First-principles data

Task: estimate the GW (G0W0 from PBE) result for tetragonal ordered Hf0.5Ti0.5O2 in #115.
Answer: calculated smallest direct gap 3.995 eV

Q: What does rev-vdW-DF2 give for rhombohedral BiGeSbTe4 in #160?
A: The volume is 32 Å3/atom.

Q: What does HSE06@PBE give for orthorhombic germanium monosulfide (GeS) in #63?
A: The calculated smallest direct gap is 1.432 eV.
In the lab, GeS (Pnma) shows a smallest direct gap of 1.7 eV (single crystal, 20 K, photoreflectance).

Q: What does rev-vdW-DF2 give for rhombohedral Se4SnTeZn4 in #160?
A: The electron effective mass m* is 0.12 m_0.

Q: What does LDA give for monoclinic Ge11Sn3 in #8 (remark: doubtful: it includes the strain energy of another functional's geometry)?
A: The E_f is 0.0 eV/atom.

Task: estimate the PBE result for orthorhombic Al4CoNiPt2 in #38 ((001) in-plane biaxial strain of +4.5%, no out-of-plane cell relaxation).
Answer: DOS within ~0.2 eV of EF 0.550 states/eV per atom

Task: estimate the PBEsol result for cubic perovskite lead hafnate (at a pressure of 12 GPa).
Answer: volume 13 Å3/atom
Experimentally, PbHfO3 (Pbam) at ambient pressure has a volume of 14.10 Å³/atom (100 K, diffraction).

Q: What does PET-OMat-S (machine-learned potential) give for tetragonal ordered InP0.25As0.25Sb0.5 in #82 ((001) in-plane biaxial strain of +1.5%, no out-of-plane cell relaxation)?
A: The E_strain is 4.212 meV atom⁻¹ and the mean in-plane stress (negative in compression) is 1.370 GPa.

Task: estimate the PET-OMat-S (machine-learned potential) result for MnFe2Ni3 in Pmmm (+1.5% biaxial strain in the (100) plane, other dimensions held).
Answer: E_strain 5.743 meV atom⁻¹ and mean in-plane stress (negative in compression) 5.222 GPa

Task: estimate the WC result for Zr3NbN4 in Cmmm.
Answer: DOS within ~0.2 eV of EF 0.375 states/eV per atom

Task: estimate the vdW-DF-cx result for hexagonal ordered W0.5Mo0.5Se2 in #187.
Answer: lowest zone-center optical phonon frequency (negative if imaginary) 33.15 1/cm

Q: What does optB88-vdW give for CuPt-ordered GaSb0.5As0.5?
A: The volume is 27 Å3/atom.

Task: estimate the PBE result for orthorhombic ordered Hf0.5Zr0.5GeO4 in #35.
Answer: volume 11 Å3/atom

Task: estimate the HSE06 result for trigonal CuO2Sc in #156.
Answer: calculated smallest direct gap 3.226 eV
Experimentally, CuO2Sc (3-layer polytype, R-3m) has an optical gap of 3.88 eV (powder, UV-vis absorption spectra).

Task: estimate the SevenNet-0 (machine-learned potential) result for TiBiFe2O6 in R3.
Answer: volume 12 Å3/atom

Q: What does SevenNet-l3i5 (machine-learned potential) give for orthorhombic O8Si3Zr in #65?
A: The volume is 10 Å3/atom.

Task: estimate the PBEsol result for RuPdSi2 in P21 (on the lattice of RuNiSi2).
Answer: average nearest-neighbor distance ⟨dNN⟩ 2.399 Å and avg. NN distance at the Pd site (13 neighbors) 2.620 Å

Q: What does PBEsol give for hexagonal AlLuO6Sc2 in #187?
A: The electron effective mass m* is 0.59 m_0.

Q: What does EAM (force field) give for AgNi in P4/mmm (-1.2% uniaxial strain along [001])?
A: The volume is 15 Å3/atom.

Q: What does PBE give for L21 Co2SnV?
A: The lattice parameter a is 6.021 Å, the crystal density is 8.751 g/cm³ and the average nearest-neighbor distance ⟨dNN⟩ is 2.607 Å.
Experimentally, Co2SnV (Fm-3m) has a = 5.98 Å (L2_1).

Task: estimate the PBE result for Zn3SeTe2 in P3m1.
Answer: calculated smallest direct gap 0.542 eV

Task: estimate the PBEsol result for trigonal C3CrMoTa in #156 (+1% biaxial strain parallel to (0001)).
Answer: total magnetic moment per atom 0.3 μ_B/atom

Task: estimate the PBE result for trigonal LiNaOS in #156 (at a pressure of 20 GPa).
Answer: volume strain εV -29.00 %

Q: What does HSEsol give for tetragonal lead metastannate (PbSnO3) in #99?
A: The calculated band gap is 2.4 eV.
As measured, PbSnO3 (Fd-3m) has a band gap of 2.8 eV (powder, UV-vis diffuse reflectance).

Q: What does r2SCAN give for La4CoO7 in C2/m?
A: The highest spin moment of any atom is 2.490 μB.

Q: What does PBE give for V2TaNbO8 in Immm (+1.6% uniaxial strain along [001])?
A: The total magnetic moment per atom is 0.3 μ_B/atom.

Task: estimate the PBEsol result for cubic gadolinium hexaboride (GdB6) in #221 (at a pressure of 2.5 GPa).
Answer: volume 10 Å3/atom
Measurements on GdB6 (Pm-3m) at ambient pressure find a volume of 9.93 Å³/atom (diffraction).

Q: What does PET-OMat-S (machine-learned potential) give for orthorhombic CoHf3Hg2Y3 in #38 (-2.4% uniaxial deformation along [010])?
A: The volume is 24 Å3/atom.

Task: estimate the PBEsol result for tetragonal ordered InAs0.5Sb0.5 in #115.
Answer: E_f -0.1 eV/atom

Task: estimate the SevenNet-l3i5+D3(BJ) (machine-learned potential) result for orthorhombic Au2GeK2Se4 in #70.
Answer: E_f -0.6 eV/atom

Task: estimate the PBEsol result for tetragonal As2BaCo2 in #139 (+4.5% biaxial strain parallel to (001)).
Answer: total magnetic moment per atom 0.2 μ_B/atom

Q: What does PET-OMAD-S (machine-learned potential) give for wurtzite aluminum nitride in #186 (remark: without LO-TO splitting)?
A: The highest optical phonon frequency at Γ is 712 1/cm.
Experimentally, AlN (F-43m) has a highest zone-centre phonon of 646 cm⁻¹ (film, infrared spectroscopic ellipsometry).